Ti4Ni4In2BiSb (#82); r2SCAN meta-GGA; volume: 17.5 Å³/atom
HfPtPdZn (I-4m2); PET-OMat-S (machine-learned potential); volume: 16.2 Å³/atom
Y2SbO2 (#139); HSE06 hybrid DFT; volume: 19.5 Å³/atom
Ga2InN2Sb (#8); HSE12s (remark: doubtful: it relaxed to a cell whose proportions differ from the given one's by over 8%); volume: 17.0 Å³/atom
AsTaO4 (#88); DFT (PBEsol); volume: 10.9 Å³/atom
SrCuGa3 (#107); HSE06 hybrid DFT; volume: 20.0 Å³/atom
RhCo3Pt2 (#10); PET-OMat-S (machine-learned potential); volume: 13.2 Å³/atom
CuS (#225); PET-MAD-S 1.6 (machine-learned potential); volume: 14.3 Å³/atom; vs lab value: CuS (P63/mmc): volume = 16.82 Å³/atom (55 K, diffraction)
La2AsTe (#123); SevenNet-0 (machine-learned potential); volume: 31.7 Å³/atom
BaCrF6 (R-3m); SOGGA11; volume: 18.0 Å³/atom; vs lab value: volume = 13.83 Å³/atom (diffraction)
Pd3RuSi8 (#221); MS-B86bl; volume: 15.5 Å³/atom
Ga3GeCN3 (#6), at 4.5 GPa; r2SCAN meta-GGA; volume: 11.3 Å³/atom
Zr4CuSnC2 (#187); r2SCAN meta-GGA; volume: 17.0 Å³/atom
ordered Ti2Mg0.5Cd0.5 (#65); r2SCAN meta-GGA; volume: 18.3 Å³/atom
TiCo4Pt (#216); SevenNet-l3i5 (machine-learned potential); volume: 12.4 Å³/atom
Mg3ZnTe4 (P-43m); r2SCAN meta-GGA; volume: 32.4 Å³/atom
Ag6Si (#12); r2SCAN meta-GGA; volume: 16.9 Å³/atom
Sn4SSe2Te (P4/mmm); BEEF-vdW; volume: 29.5 Å³/atom
Hf2ZrRh (#123); PET-MAD-S 1.6 (machine-learned potential); volume: 19.9 Å³/atom
Cu2In (#63), at 2 GPa; HSE06 hybrid DFT; volume: 15.1 Å³/atom
AgNi5 (#47); DFT (PBEsol); volume: 11.5 Å³/atom
Cs2BaPtO4 (#119); r2SCAN+D3(BJ)-ATM; volume: 20.2 Å³/atom
MgCd2C3N6 (#12); r2SCAN meta-GGA; volume: 12.4 Å³/atom
Cs2PbSe2O8 (#166); r2SCAN meta-GGA; volume: 18.0 Å³/atom
Sc2InAl2N5 (C2/m); HISS; volume: 10.2 Å³/atom
wurtzite CdS (P63mc), +4.5% biaxial strain in the (0001) plane; Stillinger-Weber (force field); volume: 26.5 Å³/atom; vs lab value: unstrained CdS (P63mc): volume = 25.12 Å³/atom (diffraction)
CdHgZn4Se2Te4 (#5); r2SCAN meta-GGA; volume: 28.7 Å³/atom
LaAgMo2O8 (I-4), at 20 GPa; DFT (PBEsol); volume: 11.5 Å³/atom
LaSnSbO6 (#149); r2SCAN meta-GGA; volume: 14.3 Å³/atom
Ga3AlAs4 (Cm); MACE-MPA-0 (machine-learned potential); volume: 23.8 Å³/atom
Cd2Hg2SeS2Te (#6), -1% uniaxial strain parallel to [010]; Stillinger-Weber (force field); volume: 27.6 Å³/atom
Y2N (#166); HSE06 hybrid DFT; volume: 20.9 Å³/atom